Computed values

compound & symmetry & case & method & volume [Å^3/atom] & observed \\
\hline
ZrSPo & Pnma, orthorhombic & under uniaxial strain of +1% in the [100] direction & HSE06+D3(BJ) & 26.3 & - \\
CoPTe & P2$_{1}$3, cubic & - & r2SCAN & 16.5 & - \\
NbWIr$_{6}$ & P$\bar{3}$m1, trigonal & - & PET-OMat-S (machine-learned potential) & 14.9 & - \\
ScCdGa & P$\bar{6}$m2, hexagonal & - & r2SCAN & 19.6 & - \\
Ir$_{8}$Ge & I4/mmm, tetragonal & +3% equibiaxial strain in (110) & PBEsol & 14.5 & - \\
C$_{4}$Cl$_{4}$S$_{3}$ & P$\bar{1}$, triclinic & - & PBEsol+D3(BJ) & 18.7 & volume = 21.18 Å³/atom (180 K, diffraction) \\
Cs2UO4 & I4/mmm & - & PBEsol & 20.2 & - \\
TlGaSSe & P6$_{3}$mc, hexagonal & - & r²SCAN+D3(BJ) & 25.7 & - \\
Al$_{2}$STe$_{2}$ & Imm2, orthorhombic & - & PET-MAD-S 1.6+D3(BJ) (machine-learned potential) & 28.5 & - \\
Hf3TiN2 & Amm2 & -0.5% biaxial strain in the (001) plane & r2SCAN & 14.4 & - \\
Cr$_{2}$TaMoC$_{4}$ & Pmm2, orthorhombic & Pmm2 configuration, 67% heteroatomic pairs & PET-OMat-S (machine-learned potential) & 9.6 & - \\
WHf3S4Se4 & Cc & - & PET-MAD-S 1.6 (machine-learned potential) & 23.1 & - \\
Ni$_{2}$Ag$_{3}$ & I4/mmm, tetragonal & - & EAM (force field) & 15.0 & - \\
α-Ga$_{2}$O$_{3}$ & R$\bar{3}$c, rhombohedral & -2.4% equibiaxial strain in (10$\bar{1}$0) & HSE06 & 9.4 & unstrained Ga2O3 (C2/m): volume = 10.44 Å³/atom (273 K, diffraction) \\
UPtCu$_{4}$ & F$\bar{4}$3m, cubic & - & r2SCAN & 14.1 & - \\
VOBr$_{2}$ & Immm, orthorhombic & (110)-layered antiferromagnetic order & rev-vdW-DF2 & 20.7 & - \\
Mn2CoGe & F-43m & at 16 GPa & PBEsol & 10.7 & - \\
Ru$_{2}$PtPdNi$_{4}$ & Pmm2, orthorhombic & -1% equibiaxial strain in (010) & r2SCAN & 12.4 & - \\
VMoB$_{3}$ & Amm2, orthorhombic & Amm2 configuration, 56% heteroatomic pairs & r2SCAN & 8.8 & - \\
Cs$_{2}$AlH$_{5}$ & P4/mmm, tetragonal & - & SevenNet-l3i5 (machine-learned potential) & 20.3 & - \\
TiTa$_{4}$Mo & F$\bar{4}$3m, cubic & - & AM05 & 17.9 & - \\
YHfPt6 & Cmmm & P4/mmm order & r2SCAN & 16.6 & - \\
Ba$_{2}$Lu$_{2}$O$_{5}$ & Ima2, orthorhombic & +1.5% equibiaxial strain in (100) & MACE-MPA-0 (machine-learned potential) & 18.4 & - \\
GdSbO$_{4}$ & I4$_{1}$/a, tetragonal & - & r2SCAN & 13.0 & - \\
AuNi$_{2}$InSn$_{4}$ & P$\bar{3}$m1, trigonal & - & MACE-MPA-0 (machine-learned potential) & 21.5 & - \\
scheelite-type YVO$_{4}$ & - & - & r2SCAN & 11.8 & YVO4 (I41/amd): volume = 13.28 Å³/atom (diffraction) \\
MgCdZnS$_{3}$ & P6$_{3}$mc, hexagonal & - & r2SCAN & 22.5 & - \\
C$_{12}$H$_{12}$S$_{4}$ & C2/m, monoclinic & at a pressure of 4.5 GPa & HSE06+D3 & 9.1 & - \\
PbMgSnS3 & P3m1 & - & PET-OMAD-S (machine-learned potential) & 22.2 & - \\
MoW$_{6}$ & C2/m, monoclinic & at a pressure of 6 GPa & r2SCAN & 15.6 & - \\
TiWNiAl$_{5}$ & P2, monoclinic & under uniaxial strain of -1.5% in the [010] direction & BEEF-vdW & 14.7 & - \\
BaBi2Sc2S7 & R32 & - & HSE06 & 36.5 & - \\